Crystal  Space group  Method  Volume [Å^3/atom]  lab value
TaV3Pt4  #42  r2SCAN meta-GGA  14.6  -
Sc4AlAs3Se3  #25  PET-OMat-S (machine-learned potential)  29.1  -
Cs2ZnSbH  #11  PET-OMat-S (machine-learned potential)  37.3  -
ordered In0.5Ga0.5Se0.5Te0.5  #156  r²SCAN+D3(BJ)-ATM  30.2  -
Ti4TaRu  C2/m  DFT (PBEsol)  15.8  -
Al2AsBi  #122  HSE06 hybrid DFT  27.0  -
BeSiAs2  #31  DFT (PBEsol)  18.9  -
LaPdIn2  #63  DFT (PBEsol)  23.0  volume = 23.24 Å³/atom (diffraction)
RuIrO4  #65  r2SCAN meta-GGA  10.6  -
Mg2Zn3CdSe4Te2  #8  MACE-MPA-0 (machine-learned potential)  27.9  -
Ag3PS4  #31  r2SCAN meta-GGA  21.3  volume = 21.32 Å³/atom (diffraction)
Ca2Cu2Ga  #71  DFT-LDA  19.1  -